Computed values

trigonal Zn3SSeTe (space group P3m1)
functional: MACE-MPA-0 (machine-learned potential)
min. optical phonon freq. at Γ (imag. as negative): 39.82 1/cm

trigonal Te (space group P3121)
functional: PW91
min. optical phonon freq. at Γ (imag. as negative): 79.54 1/cm

CuAu-ordered silver indium selenide
functional: DFT (LDA)
min. optical phonon freq. at Γ (imag. as negative): 32.48 1/cm

tetragonal ordered Hf0.5Zr0.5Se2 (space group P-4m2)
functional: r2SCAN+D3(BJ)+SOC
remark: doubtful
min. optical phonon freq. at Γ (imag. as negative): -49.74 1/cm

monoclinic InSe (space group C2/m), +2.25% biaxial strain in the (010) plane
functional: PET-OMAD-S+D3(BJ) (machine-learned potential)
min. optical phonon freq. at Γ (imag. as negative): 42.55 1/cm

orthorhombic ordered Na0.25K0.75H (space group Pmmm)
functional: PET-OMat-S (machine-learned potential)
min. optical phonon freq. at Γ (imag. as negative): -113.8 1/cm

monoclinic PtSnS4 (space group C2/m), +1.5% biaxial strain in the (001) plane
functional: PBE+D3(BJ)
min. optical phonon freq. at Γ (imag. as negative): 94.70 1/cm

tetragonal ZnNa2 (space group I4/mcm)
functional: MACE-MPA-0 (machine-learned potential)
remark: doubtful: it relaxed to a cell whose proportions differ from the given one's by over 8%
min. optical phonon freq. at Γ (imag. as negative): 64.22 1/cm

trigonal ordered In2.5Ga0.5N2As (space group P31m)
functional: DFT-r2SCAN
min. optical phonon freq. at Γ (imag. as negative): 60.78 1/cm

spinel Y2CdS4 (space group Fd-3m), +3% biaxial strain in the (001) plane, other dimensions held
functional: DFT-PBEsol
min. optical phonon freq. at Γ (imag. as negative): 59.49 1/cm

Cd2HgS2Se (space group P3m1)
functional: PBE+D3(BJ)
min. optical phonon freq. at Γ (imag. as negative): 24.06 1/cm

trigonal SnPb2S3 (space group P-3m1), at 2 GPa
functional: PET-OMAD-S (machine-learned potential)
min. optical phonon freq. at Γ (imag. as negative): 49.73 1/cm

orthorhombic Hf2PbSrO6 (space group Pmm2)
functional: MACE-MPA-0 (machine-learned potential)
min. optical phonon freq. at Γ (imag. as negative): 38.16 1/cm

monoclinic ordered Mg0.5Zn0.5TiO3 (space group C2/c)
functional: rigid-ion Morse (force field)
remark: doubtful: it relaxed to a cell whose proportions differ from the given one's by over 8%
min. optical phonon freq. at Γ (imag. as negative): 74.77 1/cm

AgIn (space group P-6m2), +0.75% uniaxial strain along [11-20]
functional: RPBE
min. optical phonon freq. at Γ (imag. as negative): 59.76 1/cm

NbNiSi2 (space group Pmm2)
functional: PET-OMat-S (machine-learned potential)
min. optical phonon freq. at Γ (imag. as negative): 25.88 1/cm

hexagonal ZrSiC2 (space group P63mc), -2.25% uniaxial strain along [0001], other dimensions held
functional: DFT-r2SCAN
min. optical phonon freq. at Γ (imag. as negative): 19.34 1/cm
one-third of the trace of the high-frequency dielectric tensor: 12.06
polarization-averaged long-wavelength refractive index: 3.473

trigonal PbGe7 (space group P3m1)
functional: PET-OMAD-S (machine-learned potential)
min. optical phonon freq. at Γ (imag. as negative): 25.87 1/cm

Al2AsSb (space group R3m)
functional: PET-OMAD-S (machine-learned potential)
min. optical phonon freq. at Γ (imag. as negative): 58.74 1/cm

GaAlPSb (space group Pmm2), -2% biaxial strain in the (010) plane
functional: PET-OMat-S+D3(BJ) (machine-learned potential)
min. optical phonon freq. at Γ (imag. as negative): 64.75 1/cm

trigonal ZnCd5S2Se4 (space group P3m1)
functional: Stillinger-Weber (force field)
min. optical phonon freq. at Γ (imag. as negative): 35.67 1/cm

wurtzite aluminum arsenide (space group P63mc)
functional: DFT-PBEsol
min. optical phonon freq. at Γ (imag. as negative): 67.02 1/cm

hexagonal lanthanum oxysulfide, +1.5% biaxial strain in the (0001) plane, other dimensions held
functional: DFT-PBE
min. optical phonon freq. at Γ (imag. as negative): 95.43 1/cm
one-third of the trace of the high-frequency dielectric tensor: 5.183
lab value: unstrained La2O2S (P-3m1): electronic permittivity = 4.67

CaSrNb2O6 (space group P4/mmm)
functional: DFT-PBEsol
min. optical phonon freq. at Γ (imag. as negative): -80.16 1/cm